Volume, by material and method

huntite-type ErAl3(BO3)4. Experiment gives 8.99 Å³/atom (296 K, diffraction). Calculations give 8.91 Å³/atom with DFT-r2SCAN, 9.19 Å³/atom with DFT-PBE and 8.77 Å³/atom with r²SCAN0.

K2Cr4O13 (Pc). Experiment gives 15.71 Å³/atom (173 K, diffraction) and 16.19 Å³/atom (diffraction). Calculations give 15.86 Å³/atom with r²SCAN+U and 15.85 Å³/atom with DFT-r2SCAN.

FeSi-type CrSi. Measurements give 12.33 Å³/atom (diffraction). Calculations give 12.11 Å³/atom with DFT-PBE, 12.27 Å³/atom with HSEsol, 11.76 Å³/atom with DFT-PBEsol, 12.6 Å³/atom with PBE0, 11.71 Å³/atom with PBE+D3, 11.55 Å³/atom with DFT (LDA), 11.65 Å³/atom with DFT-HSE06 and 12.19 Å³/atom with optB88-vdW.

LiPd2Pb (Fm-3m). Measurements give 16.26 Å³/atom (diffraction). Calculations give 16.63 Å³/atom with DFT-r2SCAN, 16.29 Å³/atom with PET-OMAD-S (machine-learned potential), 16.7 Å³/atom with rSCAN, 16.17 Å³/atom with AM05, 16.24 Å³/atom with DFT-PBEsol, 17.13 Å³/atom with DFT-PBE and 17.74 Å³/atom with optB88-vdW.

Zn3P2S8 (P-4n2). Experiment gives 21.31 Å³/atom (diffraction). Calculations give 23.48 Å³/atom with RPBE, 21.71 Å³/atom with rVV10, 22.13 Å³/atom with DFT-PBE, 20.74 Å³/atom with DFT-PBEsol, 21.83 Å³/atom with PBE0, 19.89 Å³/atom with DFT (LDA), 21.91 Å³/atom with DFT-HSE06 and 23.15 Å³/atom with revPBE.

C8H4N4S2 (P21/c). Measurements give 12.11 Å³/atom (163 K, diffraction). Calculations give 11.55 Å³/atom with r²SCAN+rVV10.

NaMo6Br13 (P-1). Experiment gives 27.45 Å³/atom (diffraction). Calculations give 27.61 Å³/atom with r²SCAN+U+rVV10.

CuH8C10O4F6 (P-1). Measurements give 10.74 Å³/atom (173 K, diffraction). Calculations give 9.93 Å³/atom with r²SCAN+rVV10.

ScAlO3 perovskite (Pnma). In the lab it is 9.30 Å³/atom (293 K, diffraction) and 9.30 Å³/atom (283 K, diffraction). Calculations give 9.27 Å³/atom with DFT-PBEsol, 9.28 Å³/atom with DFT-r2SCAN, 8.98 Å³/atom with DFT (LDA), 9.28 Å³/atom with AM05, 9.25 Å³/atom with DFT-HSE06, 9.37 Å³/atom with optB86b-vdW, 9.54 Å³/atom with DFT-PBE and 9.25 Å³/atom with PBE0.

RbGaBP2O8(OH) (P21/c). In the lab it is 12.10 Å³/atom (295 K, diffraction). Calculations give 12.17 Å³/atom with DFT-r2SCAN.

SrFeSn(PO4)3 (R-3). In the lab it is 12.94 Å³/atom (diffraction). Calculations give 13.14 Å³/atom with r²SCAN+U.

YVO3 (Pnma). Measurements give 11.14 Å³/atom (diffraction). Calculations give 10.9 Å³/atom with HSEsol, 11.13 Å³/atom with r²SCAN+rVV10, 11.33 Å³/atom with DFT-PBE, 10.92 Å³/atom with DFT-PBEsol, 11.19 Å³/atom with DFT-HSE06, 11.19 Å³/atom with PBE0, 11.66 Å³/atom with PET-OMat-S (machine-learned potential) and 11.22 Å³/atom with DFT-r2SCAN.